First-principles data

Within PBEsol, Na<sub>2</sub>C<sub>2</sub>O<sub>4</sub>(CO<sub>3</sub>) (P-1) is found to have a magnetic moment of 0.0 μB per atom.

Within r2SCAN, ScZrF<sub>6</sub> (R-3m) is found to have a largest atomic moment of 0.37 μB and a magnetisation of 0.00 T.

Within r2SCAN, YZrO<sub>2</sub>N (P6<sub>3</sub>cm) is found to have a magnetic moment of 0.0 μB per atom.

Rb<sub>2</sub>MnTe<sub>2</sub> (Ibam) was studied in r2SCAN+rVV10, where its formation energy equals -1.1 eV per atom.

InVO4 (Cmcm) (temperature: 800) was studied in PET-MAD corrected by r2SCAN, by classical dynamics at 300 K, where its linear thermal expansion at 300 K in dynamics under a potential corrected by DFT equals 6.9 10⁻⁶/K.

chalcopyrite manganese germanium phosphide was studied in HSE06+D3, where its theoretical band gap equals 1.9 eV.

Within r2SCAN, LuOs2IrB2 (Cmmm) (no spin) is found to have a shear modulus of 137 GPa and a Young's modulus of 353 GPa.

Pb3WO6 (P1) was studied in r2SCAN, where its formation energy equals -1.7 eV per atom.

HfMnFe (Imma) was studied in r2SCAN, where its largest atomic moment equals 2.55 μB, its magnetisation equals 0.89 T, its size of the spin polarisation at Fermi level equals 33 % and its lead of parallel spins over the best other order equals 32 meV per magnetic atom.

Within PBE, GaVWO<sub>7</sub> (Pm) is found to have a formation energy of -2.1 eV per atom.

Within r2SCAN, CuMn<sub>2</sub>F<sub>6</sub> (C2) is found to have a theoretical least direct gap of 0.21 eV.

PdRhSe<sub>2</sub>I<sub>2</sub> (C2/m) was studied in rev-vdW-DF2, where its magnetic moment equals 0.0 μB per atom.

Within r2SCAN+D3, Lu<sub>2</sub>N<sub>2</sub>(CN<sub>2</sub>)<sub>3</sub> (P6/mmm) is found to have a magnetic moment of 0.0 μB per atom.

Ta<sub>3</sub>WS<sub>8</sub> (Imm2) was studied in r2SCAN+rVV10, where its volume equals 19 Å³ per atom.

Within r2SCAN+rVV10, TlTh2Te6 (Immm) is found to have a magnetic moment of 0.0 μB per atom.

CaNiF<sub>6</sub> (P4<sub>2</sub>/m) (spin-restricted) was studied in r2SCAN, where its volume equals 14 Å³ per atom.

bismuth metasilicate (Bi<sub>2</sub>SiO<sub>5</sub>) (Aem2) was studied in r2SCAN, where its magnetic moment equals 0.0 μB per atom.

Fe<sub>7</sub>Ni (Im-3m) was studied in r2SCAN, where its largest atomic moment equals 2.88 μB, its magnetisation equals 2.46 T, its size of the spin polarisation at Fermi level equals 15 % and its lead of parallel spins over the best other order equals 195 meV per magnetic atom.

Within HSE06, K<sub>2</sub>Ba<sub>2</sub>OTe<sub>2</sub> (I4/mmm) is found to have a theoretical band gap of 3.3 eV.

Within r2SCAN, Cs<sub>3</sub>YO<sub>3</sub> (C2/m) is found to have a formation energy of -2.1 eV per atom.

Within HSE06, GdAlWO<sub>6</sub> (Pna2<sub>1</sub>) is found to have a magnetic moment of 0.0 μB per atom.

NiCuZn<sub>3</sub>Sb<sub>3</sub> (P3m1) was studied in r2SCAN, where its bulk modulus equals 82 GPa.

Within r2SCAN+rVV10, K2OsI6 (potassium osmium iodide) (P21/c, No. 14) is found to have a formation energy of -0.7 eV per atom.

Within HSE06, Fe(OH)2 (P-3m1) is found to have a theoretical band gap of 3.0 eV.

Within PBE, Rb<sub>3</sub>WN<sub>3</sub> (C2/m) is found to have a formation energy of -0.3 eV per atom.

KRh<sub>2</sub>Zn<sub>2</sub>B (P4/mmm) was studied in r2SCAN, where its formation energy equals -0.3 eV per atom.

Ra<sub>2</sub>MgF<sub>6</sub> (I4/mmm) was studied in r2SCAN0, where its theoretical band gap equals 10.0 eV.

Within PBE, VAu (P4/mmm) is found to have a largest atomic moment of 1.64 μB, a magnetisation of 0.00 T, a size of the spin polarisation at Fermi level of 0.0 % and a lead of parallel spins over the best other order of -86 meV per magnetic atom.

Within r2SCAN, Pt2PbBi (P-6m2) is found to have a density of 14.74 g/cm³, an energy above competing phases of -2 meV/atom, a cohesive energy of 4.41 eV/atom and a states at Fermi level of 0.42 per eV per atom.

RbBaAlF<sub>6</sub> (P6<sub>3</sub>mc) was studied in HSE06, where its theoretical band gap equals 9.9 eV.

MnSeO4 (Cmcm) was studied in PBE, where its volume equals 14 Å³ per atom. Experimentally, MnSeO4 (Pnma) has a volume of 13.39 Å³/atom (diffraction).

Li2MgGeO4 (Pmn21) was studied in r2SCANh, where its formation energy equals -2.4 eV per atom.